DFT-PBEsol predicts that InAlS3 (No. 194) has a cell volume per atom of 20.4 Å^3/atom.

MACE-MPA-0 (machine-learned potential) gives Ta3TiCr2Pt2 (No. 107) an enthalpy of formation of -0.34 eV atom⁻¹.

MS2 gives Ir2Te (P63/mmc) (on the lattice of Pt2Te) a calculated energy gap of 0.00 eV.

SevenNet-l3i5 (machine-learned potential) predicts that MnRu3Co2 (No. 38) has an enthalpy of formation of 0.08 eV atom⁻¹.

DFT-PBEsol predicts that SrPb4O5 (C2/m) has a cell volume per atom of 17.4 Å^3/atom.

r2SCAN+D3(BJ) predicts that TaCl3Br (No. 12) has a length of lattice vector a of 12.18 angstrom, a lattice parameter b of 6.859 angstrom, a cell parameter along the c axis of 8.215 angstrom, a crystal density of 4.706 g/cm3, an average nearest-neighbor distance of 2.402 angstrom and a ∠(a, c) of the conventional cell of 130.9 degrees.

DFT-HSE06 gives Sc4BiSe3 (No. 47) (-1.2% uniaxial strain along [010]) a density of electronic states g(E) within roughly 0.2 eV on either side of the Fermi level of 0.444 states/eV per atom, a strain energy of 1.960 meV/atom and a tension-positive uniaxial stress of -2.473 GPa.

Experiment gives UFe3B2 (P6/mmm) a volume of 11.04 Å³/atom (diffraction). DFT-HSE06 gives UFe3B2 (No. 191) a cell volume per atom of 10.2 Å^3/atom.

r2SCAN+D3(BJ) gives AsOF (Cc) (+1% biaxial strain in the (100) plane) an effective mass of electrons of 0.89 m_0.

WC gives CsCl-type calcium oxide (at 4 GPa) a direction-averaged hole mass mh (harmonic mean) of 0.700 m_0.

DFT-PBEsol gives BaPAs (P21/m) a cell volume per atom of 26.4 Å^3/atom.

DFT-PBEsol gives GeSnTe2 (P4/mmm) a c44 of 21.00 GPa, a ν (Hill average) of 0.214, a longitudinal acoustic velocity (polycrystalline average) of 3.905 km/s, a S-wave velocity of the polycrystalline material of 2.356 km/s and a Debye temperature (elastic) of 253.8 K.

DFT-PBEsol predicts that TlMnOSe (P4/nmm) has a cell volume per atom of 20.7 Å^3/atom.

rev-vdW-DF2 predicts that MoSeTe (No. 186) has a direction-averaged hole mass mh (harmonic mean) of 1.169 m_0.

DFT-r2SCAN gives Ca4N2Se (No. 63) (at 10 GPa) a cell volume per atom of 17.7 Å^3/atom.

MACE-MPA-0 (machine-learned potential) predicts that Pd2Sn3 (No. 164) (remark: without LO-TO splitting) has an ω_max(Γ) of 126 1/cm.

DFT-PBEsol gives Sr2ScTaO6 (P4/mmm) (on the lattice of Ba2ScTaO6) (remark: without LO-TO splitting) an ω_max(Γ) of 751 1/cm.

optB86b-vdW gives hexachlorobenzene (C6Cl6) a calculated minimum direct band gap of 3.325 eV.

DFT-r2SCAN gives Cu3Ag3In2 (No. 166) (+3% biaxial strain in the (10-10) plane) a cell parameter along the c axis of 14.14 angstrom, a crystal density of 9.340 g/cm3, an average nearest-neighbor distance of 2.805 angstrom, a minimum first-shell distance around Cu of 2.805 angstrom and a distance from copper to the furthest atom in its first coordination sphere of 2.956 angstrom.

DFT-HSE06 predicts that CuAgC4N6 (No. 38) (+1% biaxial strain in the (001) plane) has a calculated minimum direct band gap of 3.837 eV.

TPSS gives Mg2Cd5S5Se2 (No. 8) a strong optical absorption onset E_onset at 10 μm⁻¹ of 3.003 eV, a reflectivity at 589 nm of 19.79 %, a real part of the complex refractive index at 589 nm of 2.582, an Im(ñ) at 589 nm of 0.213, a real part of the complex refractive index at 193 nm of 2.090 and an Im(ñ) at 193 nm of 1.528.

DFT-PBEsol predicts that MgPb3S2SeTe (I4mm) has a direction-averaged hole mass mh (harmonic mean) of 0.193 m_0.

DFT-PBEsol predicts that RuCuP (No. 216) has a density of electronic states g(E) within roughly 0.2 eV on either side of the Fermi level of 0.491 states/eV per atom, an avg. Fermi velocity vF of 6.125 10⁵ m/s, a modulus of rigidity (Hill average) of 66.27 GPa, a polycrystalline Young's modulus (Hill) of 179.9 GPa, a c11 of 294.4 GPa and a c12 of 168.4 GPa.

As measured, unstrained Fe3Sn (P63/mmc) has a volume of 13.98 Å³/atom (diffraction). PET-OMat-S (machine-learned potential) predicts that Fe3Sn (No. 194) (+1% biaxial strain in the (10-10) plane) has a cell volume per atom of 14.1 Å^3/atom.